Computed values

1. Nb2TaHfC4 in P-6m2, uniaxial strain ∥ [0001]: -0.75%: DFT-PBE mean atomic volume 13.5 Å^3/atom
2. CaMn2SnO6 in Amm2: PBE+U cell parameter a 3.901 Å, lattice constant b 8.041 Å, lattice constant c 7.394 Å
3. W2N in P-31m: DFT-PBEsol N(E) within ~0.2 eV of EF 0.534 states/eV per atom
4. AuLiI4 in P2_1/c, +1.5% equibiaxial strain in (001): DFT (LDA) (remark: doubtful) directionally averaged hole effective mass (harmonic mean) 0.836 mₑ
5. TaSi5C5Sn in P3, uniaxial strain ∥ [11-20]: +1.5%: DFT-PBE lattice constant c 5.081 Å, density ρ 5.535 g/cm³, average nearest-neighbor distance 1.998 Å, shortest bond length from Ta to its first coordination sphere 2.498 Å, longest Ta–neighbour distance in the first coordination sphere 2.600 Å, mean strain normal to the load axis -0.451 %
6. SiGe in P-3m1: DFT (LDA) (remark: without LO-TO splitting) highest-frequency Γ mode without LO–TO splitting 491 1/cm; vs experiment: Si0.5Ge0.5 (diamond-type random alloy, Fd-3m): highest zone-centre phonon = 490 cm⁻¹ (film, 300 K, Raman scattering)
7. BP in P6_3/mmc, uniaxial strain ∥ [1-100]: +0.5%: rev-vdW-DF2 cell parameter a 3.221 Å, lattice constant c 7.102 Å, density ρ 2.182 g/cm³, average nearest-neighbor distance 1.855 Å, shortest bond length from P to its first coordination sphere 1.855 Å, longest P–neighbour distance in the first coordination sphere 1.860 Å; vs experiment: unstrained BP (F-43m): density = 2.89 g/cm³
8. NbN in Fm-3m: DFT-PBEsol (remark: doubtful: the cell's symmetry or starting geometry may have kept it from a lower structure) c44 91.19 GPa; vs experiment: C44 = 117 GPa (295 K, neutron scattering)
9. Al4P2AsSb in Pmm2, uniaxial strain ∥ [010]: +2%: SevenNet-l3i5 (machine-learned potential) lowest zone-center optical phonon frequency (negative if imaginary) 77.45 1/cm
10. AlRhCo in Pmmm: WC calculated bandgap energy 0.00 eV
11. TiAl2SrO6 in I-42m: DFT-r2SCAN formation energy from the elements -3.08 eV atom⁻¹
12. LuLaO3 in C2/m, uniaxial strain ∥ [100]: +2%: DFT-r2SCAN mean atomic volume 14.8 Å^3/atom
13. AlAg in R-3m: LAK mean atomic volume 17.4 Å^3/atom
14. SnMn6NiO12 in Cm: PBE+U formation energy from the elements -1.79 eV atom⁻¹
15. Zn3K2P2I2 in Ima2: PET-OMAD-S (machine-learned potential) (remark: doubtful) lowest zone-center optical phonon frequency (negative if imaginary) 31.43 1/cm
16. TiZrPb2O6 in P4/mmm: HSEsol calculated lowest direct bandgap 2.776 eV
17. LaTaP2Cl2 in R-3m: HSE06+D3(BJ)-ATM calculated bandgap energy 0.32 eV
18. Ni4Fe3Mn in I4/mmm, uniaxial strain ∥ [001]: +0.5%: DFT-PBE magnetic moment 1.67 μB per atom
19. rock-salt GeS: revPBE mean atomic volume 21.0 Å^3/atom; vs experiment: GeS (Pnma): volume = 20.48 Å³/atom (diffraction)
20. Ru in Im-3m: EAM (force field) mean atomic volume 13.4 Å^3/atom; vs experiment: Ru (P63/mmc): volume = 13.57 Å³/atom (diffraction)
21. HfZrAs4 in Pmn21, -3% biaxial strain in the (100) plane: DFT (LDA) cell parameter a 3.734 Å, lattice constant b 6.513 Å, lattice constant c 8.634 Å, density ρ 9.007 g/cm³, average nearest-neighbor distance 2.655 Å, shortest bond length from Zr to its first coordination sphere 2.661 Å
22. TiTaC2 in R3m: DFT-PBE mean atomic volume 13.7 Å^3/atom
23. RbPb2PBr2 in P-6m2: GW (G0W0@PBE) calculated lowest direct bandgap 0.648 eV
24. ZnAuMn2 in P4/mmm: DFT-PBEsol N(E) within ~0.4 eV of EF 0.608 states/eV per atom, maximum spin magnetic moment on a single atom 3.403 Bohr magnetons